First-principles data

PBE predicts that MnSe (#63) has an atomic volume of 23.3 Å3/atom. When MnSe (P63mc) is measured, the volume is 24.70 Å³/atom (diffraction).